{"formula": "SnWO5", "sg": "Cc", "case": "-1% uniaxial strain along [010]", "xc": "TPSS", "theoretical smallest direct gap [eV]": 1.637}
{"formula": "zinc-blende ZnS", "sg": "F-43m", "xc": "r2SCAN meta-GGA", "lattice constant a [Å]": 5.387, "density [g/cm³]": 4.140, "mean distance to the nearest neighbour [Å]": 2.333, "shortest distance from Zn to its first shell of neighbours [Å]": 2.333, "longest distance from Zn to its first shell of neighbours [Å]": 2.333, "expt.": "a = 5.406 Å (sphalerite, synthetic), density 4.1 g/cm³ (sphalerite)"}
{"formula": "GeSiC2", "sg": "P3m1", "xc": "PET-MAD-S 1.6 (machine-learned potential)", "energy of formation [eV/atom]": 0.0}
{"formula": "InGaO3", "sg": "R3c", "case": "+1.6% biaxial strain in the (11-20) plane", "xc": "r2SCAN meta-GGA", "strain normal to the (11-20) plane [%]": -1.269}
{"formula": "Ag3CuCo2Sn2", "sg": "Amm2", "xc": "DFT (PBEsol)", "net moment [μB/atom]": 0.3}
{"formula": "CuAlSiSe4", "sg": "I-4", "xc": "DFT (PBE)", "volume [Å³/atom]": 23}
{"formula": "Al2InN3", "sg": "Immm", "xc": "PET-MAD-S 1.6 (machine-learned potential)", "bulk modulus [GPa]": 240}
{"formula": "Cu2BrI", "sg": "Pmc21", "case": "on the lattice of Cu2ClI", "xc": "DFT (PBE)", "bulk modulus [GPa]": 58}
{"formula": "Ti3SiO8", "sg": "Cmmm", "case": "+2.4% shear strain between [010] and [100]", "xc": "DFT (PBEsol)", "remark": "doubtful", "mean electron mass [m_e]": 1.09}
{"formula": "BiO2 (bismuth tetroxide)", "sg": "P42/mnm", "case": "at 2 GPa", "xc": "DFT (PBEsol)", "theoretical band gap [eV]": 0.0, "expt.": "BiO2 (C2/c) at ambient pressure: optical gap 2.0 eV (at an unstated temperature)"}
{"formula": "InSbTe3", "sg": "C2/m", "xc": "PBE+D3(BJ)", "energy of formation [eV/atom]": -0.1}
{"formula": "willemite-II Si3N4", "sg": "I-43d", "case": "+2.4% uniaxial strain along [111]", "xc": "GFN1-xTB (tight binding)", "remark": "doubtful", "hole mass (harmonic mean over directions) [m_e]": 2.371}
{"formula": "CdSnO2", "sg": "P4/nmm", "case": "at 3 GPa", "xc": "rev-vdW-DF2", "lattice constant a [Å]": 4.012, "lattice constant c [Å]": 7.622, "density [g/cm³]": 7.122, "mean distance to the nearest neighbour [Å]": 2.233, "shortest distance from Sn to its first shell of neighbours [Å]": 2.280, "longest distance from Sn to its first shell of neighbours [Å]": 2.280}
{"formula": "Mg14ZnGa", "sg": "Amm2", "xc": "DFT (PBE)", "volume [Å³/atom]": 22}
{"formula": "Zn4Ta2O9", "sg": "P-3c1", "case": "+1% biaxial strain in the (10-10) plane", "xc": "DFT-LDA", "mean electron mass [m_e]": 0.50}
{"formula": "CdZn3O4", "sg": "P3m1", "case": "-1.5% biaxial strain in the (0001) plane", "xc": "DFT (PBEsol)", "strain normal to the (0001) plane [%]": 1.407}